DFT results

Within r2SCAN meta-GGA, Nb6RuZn (100) (Pm-3) is found to have a surface formation energy of 2.50 J m-2.
V10Ge3Si3 (Fmm2) was studied in r2SCAN meta-GGA (remark: the magnetic order is undecided), where its largest site-resolved magnetic moment equals 0.68 Bohr magnetons, its magnetisation μ0M equals 0.00 T, its Fermi-level spin polarization magnitude equals 0.00 % and its magnetic energy difference ΔE = E_other − EFM (lowest-energy other order) equals -3.3 meV per magnetic atom.
Within r2SCAN with spin-orbit coupling, AgCuZnSiTe4 (I-4) is found to have an E_inv (r2SCAN, negative for inverted bands) of 0.43 eV.
The (001) face of silver zinc tin sulfide (Ag2ZnSnS4) (I-42m) (slab: large) was studied in r2SCAN+rVV10, where its adsorption energy of H from the exchange-correlation functional chosen for this run equals 0.67 eV.
Within r2SCAN meta-GGA, Ti2VNi12Al (P-6m2) is found to have a net magnetization of 0.00 μB/atom.
Within RPBE, Sc5Ge2Sb2 (100) (Cmce) is found to have an Ead of O using RPBE of -2.319 eV.
tetradymite (Bi2Te2S) was studied in HSE06 hybrid DFT, where its calculated Eg equals 0.78 eV. Experimentally, it has a band gap of 0.22 eV (polycrystal, from the Seebeck coefficient against temperature).
D022 NbPd3 was studied in DFT (PBEsol), where its net magnetization equals 0.00 μB/atom.